First-principles data

compound	space group	case	method	remark	calculated energy gap [eV]	experimental value
AlIrTiMg(110)	F-43m	4.4 Å film	DFT-PBEsol	-	0.00	-
HgAg2GeS2Te2(110)	Fmm2	6.0 Å film	HSE12	-	2.41	-
Ti3AsSe3(10-10)	P63/m	8.5 Å film	r2SCAN+SOC	-	0.00	-
CoZr3Si2(001)	Pnma	10.3 Å film	HSEsol	-	0.00	-
YAgSn	-	(10-10) film, about 8 Å thick, with Au for the outermost Ag	DFT (r2SCAN)	-	0.00	-
CoGe2(101)	I4/mcm	7.5 Å film	hybrid DFT (HSE06)	-	0.00	bulk CoGe2 (phase not stated): band gap 0 eV (metallic, no gap)
AlB4P3Sb2	R3m	-	HSE12s	-	0.78	-
SrAu2AgGe	-	(010) film, about 9 Å thick ({100} on the underlying tetragonal axes)	hybrid DFT (HSE06)	-	0.00	-
PtMo(110)	Pmma	4.6 Å film	hybrid DFT (HSE06)	-	0.00	-
YAgSe2	P-3m1	(11-20) surface, 12.1 Å film	hybrid DFT (HSE06)	-	2.37	-
B4PAsBi2	R3m	-	PBEsol+D3	-	0.15	-
BaSr2Ga2Si2	-	(010) film, about 12 Å thick (on the ordered crystal's own axes), with Na for the outermost Ba	hybrid DFT (HSE06)	-	0.00	-
GaAl3Ni8Ti2Sc2	Cm	-	DFT-PBEsol	-	0.00	-
GaInS3	Cmc21	2D sheet, 2 layers	PBEsol+D3(BJ)	-	1.99	bulk GaInS3 (P61): band gap 2.73 eV (imaging spectroscopic ellipsometry)
alpha-GaBr2(001)	Pnna	15.0 Å film	SOGGA	-	3.08	-
AgF3(100)	Pnma	8.6 Å film	hybrid DFT (HSE06)	doubtful	0.55	-